Formula; Symmetry; System; Functional; Remark; Result; experiment
Pt2AuZn7; P3m1; (11-20) surface, 4.3 Å film; r2SCAN; -; WF 4.29 eV; -
AlB2-type YB2; -; Pb incorporated on the Y sublattice, 1 in 8; r2SCAN; -; electronic density of states near the Fermi level (within about 0.4 eV) 0.300 states/eV per atom; -
SrGa4O7; No. 15; Ca incorporated on the Ga sublattice (site 2 of 2), 1 in 8; r2SCAN; -; substitution energy 1.16 eV; -
MgGa; No. 63; In incorporated on the Mg sublattice, 1 in 12; r2SCAN; -; substitution energy 0.42 eV; -
Y2NiZn7; P-4m2; neutral Zn interstitial, 30-atom cell, from the pure elements; AM05; doubtful: it includes the strain energy of another functional's geometry; E_form 0.32 eV; -
Nb3Si2; P4/mbm; Ni substituting for Nb (6-fold site), 1 in 18; r2SCAN; -; "unit-cell parameter a 6.741 angstrom; cell length c 3.453 angstrom; average of the 6 shortest interatomic distances from the doping site 2.491 angstrom; change in average atomic volume -1.018 %"; -
YPd2Ge2(100) surface; No. 139; 4.2 Å film; r2SCAN; -; surface energy per unit area 1.30 J/m2; -
MoPtPd(110) surface; No. 44; 11.2 Å film; r2SCAN+SOC; -; electronic density of states near the Fermi level (within about 0.2 eV) 0.829 states/eV per atom; -
ordered TaWSe3.5Te0.5; No. 6; Fe incorporated on the Ta sublattice (next to 5 Se and 1 Te), 1 in 4; LDA; doubtful: it includes the strain energy of another functional's geometry; substitution energy 1.94 eV; -
RhCo2(100) surface; No. 129; 5.2 Å film; AM05; -; WF 4.26 eV; -
CrIn2SbO8; No. 65; F incorporated on the O sublattice (next to 1 Cr), 1 in 16; HSE06; -; "theoretical energy gap between occupied and unoccupied states 1.719 eV; total magnetic moment per cell 3 Bohr magnetons; maximum atom-resolved spin moment 1.739 Bohr magnetons"; -
Pb3S2Se; P21/m; -; r2SCAN; -; volume per atom 27.7 Å³/atom; -
2H-WSe2; No. 194; Ni incorporated on the W sublattice, 1 in 18; DSH; -; "total magnetic moment per cell 2 Bohr magnetons; maximum atom-resolved spin moment 1.591 Bohr magnetons"; -
Mg2TaN3; No. 15; -; BLYP; doubtful: it includes the strain energy of another functional's geometry; heat of formation -1.23 eV per atom; -
CoAg3C6N6; No. 162; neutral Ag vacancy, 32-atom cell; LDA; -; "total magnetic moment per cell 0.993 Bohr magnetons; maximum atom-resolved spin moment 0.229 Bohr magnetons"; -
orthorhombic TlBr; -; freestanding sheet, 2 layers; LDA; -; electron affinity 3.14 eV; -
LiCaGaN2; No. 14; -; r2SCAN; -; "unit-cell parameter a 5.770 angstrom; unit cell dimension b 6.910 angstrom; cell length c 5.875 angstrom; angle β between the conventional lattice vectors a and c 90.04 °"; a = 5.79, b = 6.969, c = 5.895 Å (on the paper's own axes)
ordered In0.4Al0.6N; No. 160; neutral N vacancy (site 4 of 5), 40-atom cell; r2SCAN+D3(BJ)-ATM; doubtful; theoretical maximum gap around the Fermi energy 1.438 eV; -
CsTiTe2; No. 15; -; BEEF-vdW; doubtful; hole eff. mass (directional harmonic avg.) 3.995 m_e; -
CdZn4Se4Te; Cm; neutral Li interstitial, 30-atom cell; r2SCAN; -; maximum host-atom displacement 0.215 angstrom; -
Ca3Pt2In3; P31m; -; r2SCAN; -; "unit-cell parameter a 7.466 angstrom; cell length c 4.038 angstrom"; -
zircon GdVO4; -; H incorporated on the O sublattice, 1 in 24; PBEsol; -; "unit-cell parameter a 7.174 angstrom; cell length c 6.313 angstrom; average nearest-neighbor distance at the doped site 1.709 angstrom; change in average atomic volume -0.036 %"; -
Hf4Zr2CN5(010) surface; No. 12; 4.8 Å film; r2SCAN; -; "mean NN distance 2.219 angstrom; extent of the slab's atomic coordinates along the surface normal 3.098 angstrom; minimum atomic pair distance r_min 2.194 angstrom"; -
Mg3Y2Co2; Cmmm; (100) surface, 3.7 Å film; HSE06; -; theoretical energy band gap 0.00 eV; -